Crystal; Space group; Case; Method; Remark; Theoretical energy band gap [eV]; measured
T′-phase La2CuO4; -; shear strain of +1.5% between the [100] and [001] directions; DFT (PBEsol); -; 0.00; -
TaP; I41md; -; HSE06 hybrid DFT; doubtful: the step to a band edge, which was taken from another method's bands, may not hold here; 0.00; band gap = 0 eV (metallic, no gap)